DFT results

## Co₄ZnGa₃ (space group R3̄m, No. 166)
DFT-LDA results
computed band gap: 0.00 eV

## CuAg₃Hg₂Si₂S₈ (space group P1, No. 1), 1.5 GPa
HSE results
computed band gap: 1.75 eV

## C₈H₇BrO₂ (space group P1̄, No. 2), 2 GPa
DSH results
computed band gap: 4.50 eV

## rock-salt cadmium selenide, -0.75% [001] uniaxial strain
MS2 results
computed band gap: 0.00 eV
measured: unstrained CdSe (hexagonal, P63mc): band gap 1.8 eV

## Y₄Zn₂Al (space group R3̄m, No. 166), lattice parameters set to Ca₄Zn₂Al values
GGA-PBEsol results
computed band gap: 0.00 eV

## Cr3Si-type Nb₃Si, under uniaxial strain of +2.4% in the [001] direction, other dimensions fixed
sX-LDA results
computed band gap: 0.00 eV
measured: unstrained Nb3Si (Pm-3n): band gap 0 eV (a metal, no gap)

## TaNb2MoC4 (space group Cm), +5.4% shear strain between [100] and [010]
r²SCAN results
computed band gap: 0.00 eV

## TiPdGe (space group Pnma), at 10 GPa
vdW-DF-C09 results
computed band gap: 0.00 eV